PbO2 (space group Pnnm), at 4.5 GPa
functional: MACE-MPA-0 (machine-learned potential)
lowest optical phonon at the zone centre (negative if imaginary): 44.96 cm⁻¹

orthorhombic AgSr2 (space group Pnnm), external pressure of 4 GPa
functional: PET-OMat-S (machine-learned potential)
remark: without LO-TO splitting
highest zone-center phonon frequency: 160 cm⁻¹

cubic titanium nitride (space group F-43m)
functional: GGA-PBEsol
volume: 12 Å³ per atom
measured: TiN (Fm-3m): volume = 9.49 Å³/atom (diffraction)

tetragonal F2FeO2Pb2 (space group I4/mmm)
functional: r²SCAN
volume: 16 Å³ per atom

tetragonal As3BiCa4K4 (space group I4mm)
functional: AM05
mean electron effective mass: 0.21 electron masses

orthorhombic F3H2P (space group Cmcm), external pressure of 2 GPa
functional: PBEsol+D3
computed smallest direct gap: 5.633 eV

GePtS3Se (space group C2/m)
functional: r²SCAN
hole mass (harmonic mean over directions): 0.603 m_e

Bi2Se2Te (space group R3m)
functional: r2SCAN+D3(BJ)
remark: without LO-TO splitting
highest zone-center phonon frequency: 170 cm⁻¹
measured: Bi2Se2Te (alloy, rhombohedral tetradymite, mixed Se/Te outer layers, R-3m): highest zone-centre phonon = 165 cm⁻¹ (Raman spectroscopy)